PET-OMat-S (machine-learned potential) gives In<sub>4</sub>Nb<sub>2</sub>Ca in No. 139 (remark: without LO-TO splitting) a highest zone-center phonon frequency of 209 cm⁻¹.

HSE06 hybrid DFT gives Al<sub>8</sub>Co in No. 139 (remark: without LO-TO splitting) a highest zone-center phonon frequency of 366 cm⁻¹.

MEAM (force field) gives Pt<sub>7</sub>Co in No. 225 (remark: without LO-TO splitting) a highest zone-center phonon frequency of 198 cm⁻¹.

PET-OMat-S (machine-learned potential) predicts that Ir<sub>2</sub>Ge<sub>3</sub> in No. 15 (remark: without LO-TO splitting) has a highest zone-center phonon frequency of 292 cm⁻¹.

PET-OMat-S (machine-learned potential) gives Ga<sub>2</sub>NiCo in No. 6 (remark: without LO-TO splitting) a highest zone-center phonon frequency of 273 cm⁻¹.

PET-MAD-S 1.6 (machine-learned potential) gives scandium polonide in No. 194 (remark: without LO-TO splitting) a highest zone-center phonon frequency of 184 cm⁻¹.

MACE-MPA-0 (machine-learned potential) predicts that Ni<sub>3</sub>PtGe<sub>2</sub>Si<sub>2</sub> in No. 6 (remark: without LO-TO splitting) has a highest zone-center phonon frequency of 365 cm⁻¹.

PET-MAD-S 1.6 (machine-learned potential) predicts that Cu<sub>4</sub>Au in No. 139 (remark: without LO-TO splitting) has a highest zone-center phonon frequency of 234 cm⁻¹.

DFT (PBEsol) predicts that Al<sub>2</sub>WCo<sub>2</sub> in No. 139 (remark: without LO-TO splitting) has a highest zone-center phonon frequency of 525 cm⁻¹.

SevenNet-l3i5 (machine-learned potential) gives zinc metasilicate in No. 155 (remark: without LO-TO splitting) a highest zone-center phonon frequency of 772 cm⁻¹.

SevenNet-l3i5 (machine-learned potential) predicts that Pt<sub>9</sub>Mn<sub>2</sub>Mg in No. 123 (remark: without LO-TO splitting) has a highest zone-center phonon frequency of 259 cm⁻¹.

DFT (PBEsol) gives zirconium orthosilicate in No. 65 (remark: without LO-TO splitting) a highest zone-center phonon frequency of 834 cm⁻¹. Experimentally, ZrSiO4 (zircon, tetragonal, I41/amd) has a highest zone-centre phonon of 1008 cm⁻¹ (Raman spectroscopy).

SevenNet-l3i5 (machine-learned potential) predicts that K<sub>2</sub>Sb<sub>2</sub>SSe<sub>3</sub> in No. 1 (remark: without LO-TO splitting) has a highest zone-center phonon frequency of 293 cm⁻¹.

DFT (PBEsol) gives PbKF<sub>3</sub> in No. 221 (remark: doubtful; without LO-TO splitting) a highest zone-center phonon frequency of 188 cm⁻¹.

PET-OMat-S (machine-learned potential) gives Ni<sub>3</sub>Pd<sub>3</sub>Fe<sub>2</sub> in No. 6 (remark: without LO-TO splitting) a highest zone-center phonon frequency of 274 cm⁻¹.

MACE-MPA-0 (machine-learned potential) predicts that Mg<sub>4</sub>KSb<sub>3</sub> in No. 166 (remark: without LO-TO splitting) has a highest zone-center phonon frequency of 275 cm⁻¹.

DFT (PBEsol) gives SnAlV<sub>4</sub> in No. 97 (remark: without LO-TO splitting) a highest zone-center phonon frequency of 449 cm⁻¹.

SevenNet-0 (machine-learned potential) gives Rb4NaH5 in R-3m (remark: without LO-TO splitting) a highest zone-center phonon frequency of 569 cm⁻¹.

DFT (PBEsol) gives RuTi in No. 221 (at the lattice parameters of TiCo) (remark: without LO-TO splitting) a highest zone-center phonon frequency of 290 cm⁻¹.

PET-OMat-S (machine-learned potential) gives Sc<sub>3</sub>GeN in No. 221 (remark: without LO-TO splitting) a highest zone-center phonon frequency of 524 cm⁻¹.

PET-OMat-S (machine-learned potential) gives CoSmGe in No. 129 (remark: without LO-TO splitting) a highest zone-center phonon frequency of 234 cm⁻¹.

DFT (PBEsol) predicts that AgTiHfMg in No. 99 (remark: without LO-TO splitting) has a highest zone-center phonon frequency of 253 cm⁻¹.

MACE-MPA-0 (machine-learned potential) predicts that Zn<sub>8</sub>SeTe<sub>7</sub> in No. 160 (remark: without LO-TO splitting) has a highest zone-center phonon frequency of 203 cm⁻¹.

rigid-ion Morse (force field) predicts that MnZn<sub>2</sub>O<sub>3</sub> in No. 164 (remark: without LO-TO splitting) has a highest zone-center phonon frequency of 681 cm⁻¹.

DFT (PBEsol) gives ZrTlAg<sub>3</sub>S<sub>4</sub> in No. 215 (remark: without LO-TO splitting) a highest zone-center phonon frequency of 385 cm⁻¹.

DFT (PBEsol) predicts that CuIrMnTi in No. 131 (remark: without LO-TO splitting) has a highest zone-center phonon frequency of 287 cm⁻¹.

DFT (PBEsol) gives MoZr<sub>2</sub>Ge<sub>2</sub> in No. 127 (remark: without LO-TO splitting) a highest zone-center phonon frequency of 299 cm⁻¹.

PET-OMat-S (machine-learned potential) gives AlCoFe in No. 156 (remark: without LO-TO splitting) a highest zone-center phonon frequency of 367 cm⁻¹.

r2SCAN meta-GGA gives MgGeO3 in Pbca (remark: without LO-TO splitting) a highest zone-center phonon frequency of 920 cm⁻¹. In experiments on it, the highest zone-centre phonon is 903 cm⁻¹ (powder, micro-Raman spectroscopy).

PET-OMat-S (machine-learned potential) gives Ca<sub>6</sub>Eu in No. 148 (remark: without LO-TO splitting) a highest zone-center phonon frequency of 139 cm⁻¹.

PET-OMAD-S (machine-learned potential) predicts that VHf<sub>2</sub>ScC<sub>4</sub> in No. 10 (remark: without LO-TO splitting) has a highest zone-center phonon frequency of 724 cm⁻¹.

DFT (PBEsol) predicts that Al<sub>3</sub>GaTi<sub>2</sub> in No. 166 (remark: without LO-TO splitting) has a highest zone-center phonon frequency of 541 cm⁻¹.